Calculations on CdSn4S5 in I4 with vdW-DF3-opt1 yield a volume per atom of 23.5 Å3/atom.
With hybrid DFT (HSE06), we obtain for Hf$_2$RhAu$_3$ in P4mm (under uniaxial strain of -1% in the [110] direction) a volume per atom of 17.7 Å3/atom.
With hybrid DFT (HSE06), we obtain for ordered In$_{0.5}$Al$_{0.5}$P$_{0.5}$Sb$_{0.5}$ in R3m (in the GaAlPSb lattice) a theoretical E$_g$^dir of 0.461 eV.
Calculations on ScTiCuGa in P4mm with DFT-PBEsol yield a directionally averaged resistivity–mean free path product of 15.73 10⁻¹⁶ Ω m², a ρ$_{0λ}$ within the basal plane of 13.61 10⁻¹⁶ Ω m², a ρ × λ parallel to the c axis of 22.84 10⁻¹⁶ Ω m², a ν$_H$ of 0.339, a v$_L$ (polycrystal) of 5.265 km s⁻¹ and a polycrystalline shear wave velocity of 2.598 km s⁻¹.
With hybrid DFT (HSE06), we obtain for chalcostibite CuSbS$_2$ a length of lattice vector a of 6.066 Å, a lattice parameter b of 3.806 Å, a lattice parameter c of 14.58 Å, a density ρ of 4.921 g/cm³, a mean nearest-neighbour distance of 2.350 Å and a shortest Cu–X distance (X in the first shell) of 2.318 Å. In the lab, it shows a = 6.016, b = 3.797, c = 14.499 Å (powder XRD, on the paper's own axes) and a density of 4.98 g/cm³ (orthorhombic).
Calculations on Ti$_3$MoIr$_2$ in Cmmm (ε$_{biax}$ = -1% in the (001) plane) with MACE-MPA-0 (machine-learned potential) (remark: without LO-TO splitting) yield a highest phonon wavenumber at q = 0 (without LO–TO splitting) of 244 1/cm.
Calculations on Ca$_2$TlInBr$_5$Cl in P1 with DFT-PBEsol yield a G$_{VRH}$ of 7.11 GPa, a VRH-averaged elastic modulus E of 19.21 GPa, a ν$_H$ of 0.350, a v$_L$ (polycrystal) of 2.713 km s⁻¹ and a polycrystalline shear wave velocity of 1.302 km s⁻¹.
Calculations on Ti$_2$TaRh in P4/mmm with DFT-PBEsol yield a formation energy from the elements of -0.44 eV atom⁻¹.
With SCAN+rVV10, we obtain for NiRe$_2$O$_8$ in P$\bar{3}$m1 a volume per atom of 15.0 Å3/atom.
Calculations on PtPbBiO6 in P312 with hybrid DFT (HSE06) (remark: without LO-TO splitting) yield a highest phonon wavenumber at q = 0 (without LO–TO splitting) of 586 1/cm.
With DFT (r2SCAN), we obtain for BaAlAgGe$_2$ in I$\bar{4}$m2 a density of electronic states g(E) within roughly 0.2 eV on either side of the Fermi level of 0.274 states/eV per atom, a direction-averaged ω$_p$ of 2.806 eV, an in-plane Drude plasma frequency of 2.843 eV, an intraband plasma frequency ω$_p$ (E ∥ c) of 2.730 eV, a directionally averaged resistivity–mean free path product of 35.78 10⁻¹⁶ Ω m² and a ρ$_{0λ}$ within the basal plane of 34.85 10⁻¹⁶ Ω m².
With DFT (r2SCAN), we obtain for Ca$_2$MgCo$_2$ in Immm (in the Ca$_2$MgRh$_2$ lattice) a density of electronic states g(E) within roughly 0.2 eV on either side of the Fermi level of 0.623 states/eV per atom, a DOS spin polarization near E$_F$ of -29.57 % and a largest on-site spin moment of 1.665 Bohr magnetons.
With r²SCAN+D3(BJ)-ATM, we obtain for lithium niobite (LiNbO$_2$) (uniaxially strained by -3% along [11$\bar{2}$0], zero transverse strain) a softest optical mode frequency at q = 0 (negative if unstable) of 76.78 1/cm, a mean electronic dielectric constant ε$_∞$ of 8.155 and an orientationally averaged refractive index in the long-wavelength limit of 2.856.
With SCAN, we obtain for Ga$_2$Al$_2$N$_3$P in Cmm2 an effective mass of electrons of 0.25 m_0.
With r²SCAN+rVV10, we obtain for Ni$_4$Zn$_3$Al in I4/mmm (2.5 GPa) a volume per atom of 11.3 Å3/atom.
With PET-OMat-S (machine-learned potential), we obtain for SnZn$_3$Te$_4$ in P$\bar{4}$3m a formation energy from the elements of -0.30 eV atom⁻¹.
With r²SCAN+rVV10, we obtain for AgInSn in P6$_3$mc a volume per atom of 24.0 Å3/atom.
Calculations on ilmenite-type ZnSiO3 in R-3 with DFT (LDA) (remark: doubtful: it includes the strain energy of another functional's geometry) yield a formation energy from the elements of -2.50 eV atom⁻¹. Experimentally, ZnSiO3 (phase not stated) has a formation enthalpy of -306.95 kcal/mol, or -2.6621 eV/atom (298 K).
With DFT-PBEsol, we obtain for Mo3WN4 in P-6m2 (+0.8% uniaxial strain along [11-20]) a softest optical mode frequency at q = 0 (negative if unstable) of 122.7 1/cm.
With MACE-MPA-0 (machine-learned potential), we obtain for NbCo$_5$ in Cmmm (remark: without LO-TO splitting) a highest phonon wavenumber at q = 0 (without LO–TO splitting) of 236 1/cm.
Calculations on CsRbCaFI$_3$ in Imm2 with DFT-PBEsol yield a softest optical mode frequency at q = 0 (negative if unstable) of 23.79 1/cm, a mean electronic dielectric constant ε$_∞$ of 3.202 and an orientationally averaged refractive index in the long-wavelength limit of 1.789.
Calculations on AgInI$_4$ in I$\bar{4}$ (3 GPa) with r²SCAN+D3(BJ)+SOC yield a theoretical electronic band gap of 1.61 eV.
Calculations on ordered In$_{0.5}$Ga$_{0.5}$P$_{0.5}$As$_{0.5}$ in Pm with DFT-PBEsol (remark: without LO-TO splitting) yield a highest phonon wavenumber at q = 0 (without LO–TO splitting) of 324 1/cm.
With PET-OMat-S (machine-learned potential), we obtain for TiRu$_2$Al in R$\bar{3}$m (in the MnRu$_2$Al lattice) a Γ-point frequency of the computational cell's topmost phonon branch of 352.1 1/cm.